Compound, Symmetry, Case, Functional, Remark, Result, experiment
ScZnIn2, P4/mmm, -, r2SCAN, -, a 4.348 Å; cell parameter along the c axis 4.285 Å; volumetric mass density 6.970 g/cc; average distance from each atom to its closest neighbor 3.052 Å, -
α-GeSe, Pnma, -1.5% biaxial strain in the (001) plane, rVV10, -, cell volume per atom 24.7 Å3/atom, unstrained GeSe (Pnma): volume 22.91 Å³/atom (diffraction)
NbCuIn2, P4/mmm, -, HSE06, -, calculated band gap 0.00 eV, -
SrMgGa2, R3m, -, PBEsol, -, electronic DOS in a window of about ±0.2 eV centered on the Fermi energy 0.523 states/eV per atom; Fermi velocity averaged over the Fermi surface 4.452 10⁵ m/s; Hill-averaged shear modulus GH 20.66 GPa; Hill-averaged Young's modulus 52.04 GPa; elastic stiffness coefficient c11 71.10 GPa; elastic stiffness coefficient c12 27.46 GPa, -
fluorite CaF2, -, +3% biaxial strain in the (110) plane, N12, -, calculated band gap 7.68 eV, unstrained CaF2 (Fm-3m): band gap 12.0 eV (approximate value)
Mg2CuAlSe4, I-42m, +3% biaxial strain in the (100) plane, PBEsol, -, lowest optical phonon frequency at Γ (imaginary shown as negative) 64.85 cm-1, -
KAg3ZrSe4, P-43m, +0.8% uniaxial strain along [110], r2SCAN, -, energy relative to the unstrained structure 0.015 meV atom⁻¹; uniaxial stress σ (positive in tension) 0.017 GPa, -
Na3TeO3F3, R3, at 12 GPa, MACE-MPA-0+D3(BJ) (machine-learned potential), -, lowest optical phonon frequency at Γ (imaginary shown as negative) 152.7 cm-1, -
Cu3Si, Pm-3m, -, vdW-DF-cx, -, cell volume per atom 11.6 Å3/atom, -
Cs2LiInCl6, P-3m1, -, r2SCAN, -, cell volume per atom 29.1 Å3/atom, Cs2LiInCl6 (R-3m): volume 28.02 Å³/atom (diffraction)
Ag2HgSiS3Se, Cm, -, r2SCAN, -, lowest optical phonon frequency at Γ (imaginary shown as negative) 19.99 cm-1, -
Y3LuGa2B2, Cm, -, PBEsol, -, polycrystalline shear wave velocity 2.993 km/s; Debye temperature (elastic) 368.6 K, -
NbPtGa, F-43m, +1% uniaxial strain along [001], PET-OMAD-S (machine-learned potential), -, cell volume per atom 18.1 Å3/atom, -
NaRhF6, R-3, -, PBEsol, -, lowest optical phonon frequency at Γ (imaginary shown as negative) 60.66 cm-1, -
CoSi2Al6, P-62m, on the lattice of CoGa2Al6, SCAN, -, calculated band gap 0.00 eV, -
YBiO2I2, P4mm, -, LDA, -, cell volume per atom 22.8 Å3/atom, -
InGa3P2As2, R3m, -, PET-MAD-S 1.6 (machine-learned potential), -, cell volume per atom 22.9 Å3/atom, -
EuNi2Si2, I4/mmm, -, PBEsol, -, net magnetization 0.00 μB/atom, -
CsBe4P3, P4/mmm, +2% uniaxial strain along [100], DD-r2SCANH, -, calculated band gap 1.63 eV, -
Cd6Te5Se, Cm, "+2.25% biaxial strain in the (010) plane, other dimensions held", bond-order (force field), -, lowest optical phonon frequency at Γ (imaginary shown as negative) 40.75 cm-1, -
B2PAs, I-42d, -, r2SCAN+D3(BJ), without LO-TO splitting, top zone-centre optical mode 803 cm-1, -
Zr2W3N5, P-6m2, -, SCAN, -, cell volume per atom 10.9 Å3/atom, -
RuCoAl2, Cmmm, -, HSE06, -, calculated band gap 0.00 eV, -
AgGaSeTe, I212121, -, r2SCAN, -, cell volume per atom 27.7 Å3/atom, -
KCuF2, I-42d, -, PBEsol, -, ΔHf -1.70 eV/atom, -
PtPdAgZn, Pmmm, -, PBEsol, -, K0 179 GPa, -
ScLuO3, P-6m2, -, LDA, -, directional harmonic mean hole mass ⟨1/mh*⟩⁻¹ 1.912 m_0, -
Sr2Cu, Pnnm, -, HISS, without LO-TO splitting, top zone-centre optical mode 128 cm-1, -
TaMoNiAl, F-43m, -, EAM (force field), -, K0 119 GPa, -
W3MoS3Se5, P3m1, +1% biaxial strain in the (0001) plane, r2SCAN+D3(BJ), without LO-TO splitting, top zone-centre optical mode 418 cm-1, -
Sr2FeO2F2, I4/mmm, -, r2SCAN, -, lowest optical phonon frequency at Γ (imaginary shown as negative) 122.0 cm-1, -
SrO2, Immm, -, PBEsol, -, cell volume per atom 15.0 Å3/atom, SrO2 (I4/mmm): volume 13.76 Å³/atom (diffraction)